DFT results

PBE+U predicts that the cesium sodium cobalt oxide CsNa₇Co₂O₆ (C2/m) has a net moment of 0.0 μB per atom. DFT-HSE06 predicts that layered LiCoO2 (R-3m) has a computed smallest direct gap of 4.080 eV. DFT (LDA) gives MgSSeZn (R3m) (remark: doubtful: it includes the strain energy of another functional's geometry) an energy of formation of -1.1 eV per atom. PBE+D3(BJ) gives molybdenum sulfoselenide (MoSeS) (P3̄m1) ((0001) in-plane biaxial strain of +1.2%) (remark: without LO-TO splitting) a top optical phonon of 436 cm⁻¹. When MoSeS (Janus 2H-type monolayer, P3m1) is measured, the highest zone-centre phonon is 444 cm⁻¹ (monolayer, 10 K, Raman). DFT-PBE gives ZnSn3O4 (P4mm) (at 3 GPa) a computed band gap of 0.4 eV. MACE-MPA-0 (machine-learned potential) gives PdPtS2 (P-3m1) (remark: doubtful: the cell is unstable against strain in DFT) an elastic constant C11 of 48.68 GPa, an elastic constant C12 of 125.5 GPa, an elastic constant C13 of 102.9 GPa, an elastic constant C33 of 152.3 GPa and an elastic constant C44 of -20.13 GPa. DFT-PBE predicts that Al₂NP (P4̄m2) ((110) in-plane biaxial strain of +2.4%) has a strain normal to the (110) plane of -2.228 %. vdW-DF-C09 predicts that HfTi3N4 (Pm-3m) has a density of states within about 0.2 eV of the Fermi level of 0.408 states/eV per atom. DFT (LDA) gives the niobium titanium molybdenum sulfide Nb₂TiMoS₈ (Cm) a density of states within about 0.4 eV of the Fermi level of 0.369 states/eV per atom. PBE0@PBE predicts that the magnesium zinc oxide Mg₂ZnO₃ (P3̄m1) ((0001) in-plane biaxial strain of -1.2%) has a computed band gap of 5.7 eV. DFT (LDA) predicts that Hg₃S₂Se (P3m1) (under an applied pressure of 6 GPa) has a computed band gap of 0.0 eV. DFT-r2SCAN gives Co₆Ge₄NbSi₂ (P6̄m2) a density of 8.270 g/cm³, a mean distance to the nearest neighbour of 2.387 Å, a lattice constant a of 4.933 Å, a lattice constant c of 7.557 Å and a mean distance from the Nb site to its 20 nearest neighbours of 2.971 Å.